First-principles data

Crystal & Symmetry & Case & experiment & Method & Remark & Result \\
\hline
AlB3N3As & Pmm2 & - & - & DFT (LDA) & doubtful: it includes the strain energy of another functional's geometry & formation energy -0.5 eV per atom \\
Zn2MgO3 & C2/m & -0.8% uniaxial strain along [100] & - & PET-OMat-S (machine-learned potential) & - & energy difference ΔE with respect to the unstrained lattice 0.433 meV atom⁻¹; tension-positive uniaxial stress -1.689 GPa \\
Bi2Mg2Ba & P-3m1 & - & - & SevenNet-l3i5 (machine-learned potential) & - & G_VRH 10.34 GPa; Young's modulus (Voigt–Reuss–Hill average) 27.99 GPa; elastic stiffness c11 44.61 GPa; elastic stiffness c12 25.68 GPa; elastic stiffness c13 25.28 GPa; elastic stiffness c33 44.57 GPa \\
h-boron nitride & P63/mmc & -2.4% uniaxial strain along [0001] & - & rev-vdW-DF2 & - & mean ε_trans -0.007 % \\
ordered Sc0.75Al0.25N & P4/mmm & - & - & DFT-PBE & without LO-TO splitting & top zone-centre optical mode 731 1/cm \\
Pt & Fm-3m & - & volume 15.08 Å³/atom (diffraction) & DFT-PBE & - & volume per atom 16 A^3/atom \\
hafnium disulfide (HfS2) & - & 2D sheet & - & DFT-PBE & - & ionization potential 6.4 eV \\
FeMnAs & P-62m & +3% biaxial strain in the (10-10) plane, other dimensions held & - & DFT-PBE & - & computed band-gap energy 0.0 eV \\